Simulation summary

Task: estimate the r2SCAN+U result for Mg$_{30}$CoAlO$_{32}$ in P4/mmm.
Answer: bulk over shear modulus 1.28, longitudinal sound speed 9.61 km/s, transverse sound speed 5.95 km/s, mean sound speed 6.56 km/s, Debye temperature 929 K and minimum lattice thermal conductivity 2.7 W/(m K)

Task: estimate the r2SCAN+rVV10 result for Y$_{2}$ScTe in Amm2 (remark: metallic, and in good metals electrons carry most of the heat).
Answer: bulk over shear modulus 1.69, longitudinal sound speed 4.50 km/s, transverse sound speed 2.59 km/s, mean sound speed 2.87 km/s, Debye temperature 284 K and minimum lattice thermal conductivity 0.59 W/(m K)

Task: estimate the r²SCAN result for Sc$_{8}$RuZn$_{2}$ in C2/m (remark: metallic, and in good metals electrons carry most of the heat).
Answer: bulk over shear modulus 2.28, longitudinal sound speed 5.23 km/s, transverse sound speed 2.75 km/s, mean sound speed 3.07 km/s, Debye temperature 332 K and minimum lattice thermal conductivity 0.79 W/(m K)

Task: estimate the r2SCAN+U+rVV10 result for FrVOCl$_{4}$ in C2.
Answer: bulk over shear modulus 2.27, longitudinal sound speed 2.36 km/s, transverse sound speed 1.24 km/s, mean sound speed 1.39 km/s, Debye temperature 137 K and minimum lattice thermal conductivity 0.30 W/(m K)

Q: What does r²SCAN give for Ba$_{3}$ZnRu$_{2}$O$_{9}$ in P-3m1?
A: The bulk over shear modulus is 2.06, the longitudinal sound speed is 5.96 km/s, the transverse sound speed is 3.24 km/s, the mean sound speed is 3.61 km/s, the Debye temperature is 456 K and the minimum lattice thermal conductivity is 1.2 W/(m K).
In experiments on Ba3ZnRu2O9 (P63/mmc), the Debye temperature is 390 K (polycrystal, calorimetric, heat capacity).

Q: What does r²SCAN give for RhGa$_{2}$Al in Cmcm (remark: metallic, and in good metals electrons carry most of the heat)?
A: The bulk over shear modulus is 2.39, the longitudinal sound speed is 5.01 km/s, the transverse sound speed is 2.59 km/s, the mean sound speed is 2.90 km/s, the Debye temperature is 350 K and the minimum lattice thermal conductivity is 0.93 W/(m K).

Q: What does r2SCAN+rVV10 give for Ca2Sn2Bi3 in C2/m (remark: metallic, and in good metals electrons carry most of the heat)?
A: The bulk over shear modulus is 2.47, the longitudinal sound speed is 2.92 km/s, the transverse sound speed is 1.49 km/s, the mean sound speed is 1.67 km/s, the Debye temperature is 156 K and the minimum lattice thermal conductivity is 0.32 W/(m K).

Task: estimate the r2SCAN+rVV10 result for YVSe$_{2}$S$_{2}$ in P-1.
Answer: bulk over shear modulus 1.94, longitudinal sound speed 2.99 km/s, transverse sound speed 1.65 km/s, mean sound speed 1.84 km/s, Debye temperature 186 K and minimum lattice thermal conductivity 0.40 W/(m K)

Q: What does r²SCAN give for ErV$_{2}$Ga$_{4}$ in I4/mmm (remark: metallic, and in good metals electrons carry most of the heat)?
A: The bulk over shear modulus is 1.40, the longitudinal sound speed is 5.06 km/s, the transverse sound speed is 3.06 km/s, the mean sound speed is 3.38 km/s, the Debye temperature is 397 K and the minimum lattice thermal conductivity is 0.97 W/(m K).

Task: estimate the r²SCAN result for Ti$_{5}$WMn$_{6}$ in Cmmm (remark: metallic, and in good metals electrons carry most of the heat).
Answer: bulk over shear modulus 2.61, longitudinal sound speed 5.51 km/s, transverse sound speed 2.77 km/s, mean sound speed 3.11 km/s, Debye temperature 391 K and minimum lattice thermal conductivity 1.1 W/(m K)

Q: What does r²SCAN give for WMoNi$_{2}$P$_{4}$ in P-6m2 (remark: metallic, and in good metals electrons carry most of the heat)?
A: The bulk over shear modulus is 1.69, the longitudinal sound speed is 6.70 km/s, the transverse sound speed is 3.85 km/s, the mean sound speed is 4.28 km/s, the Debye temperature is 536 K and the minimum lattice thermal conductivity is 1.4 W/(m K).

Q: What does r²SCAN give for MgRh$_{4}$Sn$_{6}$ in I-42m (remark: metallic, and in good metals electrons carry most of the heat)?
A: The bulk over shear modulus is 2.08, the longitudinal sound speed is 4.82 km/s, the transverse sound speed is 2.61 km/s, the mean sound speed is 2.91 km/s, the Debye temperature is 315 K and the minimum lattice thermal conductivity is 0.74 W/(m K).